Lattice constant c: calculated and measured

GdRh4B4 (P42/nmc)
- calculated, PBE+U: 7.486 Å
- measured: 7.417 Å (CeCo4B4 type)

Ni3AuSi6 (R-3m)
- calculated, DFT-PBE: 34 Å
- measured: 33.87 Å (single crystal, single-crystal X-ray diffraction)

MgGd2Ni2 (P4/mbm)
- calculated, PBE+U: 3.804 Å
- measured: 3.753 Å (single crystal, single-crystal X-ray diffraction)

Sr2CoO2Cl2 (I4/mmm)
- calculated, DFT-r2SCAN: 15.26 Å
- calculated, r²SCAN+rVV10: 15.09 Å
- measured: 15.125 Å (powder X-ray diffraction)

BaSb2O6 (P-31m)
- calculated, DFT-PBEsol: 5.75 Å
- calculated, DFT-PBE: 5.841 Å
- calculated, DFT-r2SCAN: 5.802 Å
- calculated, DFT-HSE06: 5.802 Å
- measured: 5.75 Å (PbSb2O6 type)
- measured: 5.76 Å (294 K, diffraction)
- measured: 5.76 Å (lower of two quoted experimental values)

NiAuSn2 (P-3m1)
- calculated, DFT-PBE: 5.368 Å
- calculated, DFT-r2SCAN: 5.309 Å
- measured: 5.292 Å (single crystal, X-ray diffraction)

Ba8Bi4OH2 (I4/mmm)
- calculated, DFT-PBEsol: 37.92 Å
- measured: 38.376 Å (X-ray diffraction)

wurtzite MgTe (P63mc)
- calculated, DFT-HSE06: 7.441 Å
- calculated, DFT (LDA): 7.332 Å
- calculated, r²SCAN+D4: 7.427 Å
- calculated, vdW-DF-cx: 7.437 Å
- calculated, PBE0: 7.43 Å
- measured: 7.35 Å (wurtzite)
- measured: 7.34 Å (wurtzite)
- measured: 7.395 Å